According to WC, cubic perovskite GeTiO3 has an average volume per atom of 11.4 Å³/atom.
At the PET-OMAD-S (machine-learned potential) level, tetragonal ordered Sn0.3Si0.7 (I-4m2, #119) (-1.5% strain applied along the [001] axis) shows an average volume per atom of 23.7 Å³/atom.
At the PET-OMat-S (machine-learned potential) level, monoclinic Fe3Ni3C2 (C2, #5) shows an average volume per atom of 9.9 Å³/atom.
Measurements on unstrained Hg (P21/c) find a volume of 45.13 Å³/atom (diffraction). At the DFT (PBE) level, hexagonal Hg (P6/mmm, #191) (-0.8% strain applied along the [0001] axis) shows an average volume per atom of 29.4 Å³/atom.
At the r2SCAN meta-GGA level, spinel CoNi2S4 (Fd-3m, #227) (biaxially strained by -2.4% in the (001) plane) shows an average volume per atom of 14.0 Å³/atom.
At the DFT-LDA level, tetragonal Ge2SnMgO4 (P4mm, #99) (P = 6 GPa) shows an average volume per atom of 12.8 Å³/atom.
At the PET-OMat-S (machine-learned potential) level, monoclinic HfMn3Fe3Ge6 (P2, #3) (+1% strain applied along the [100] axis) shows an average volume per atom of 14.0 Å³/atom.
In the lab, unstrained WS2 (P63/mmc) shows a volume of 17.68 Å³/atom (diffraction). At the PBE+D3(BJ) level, hexagonal WS2 (P63/mmc, #194) (-2.4% strain applied along the [11-20] axis) shows an average volume per atom of 17.1 Å³/atom.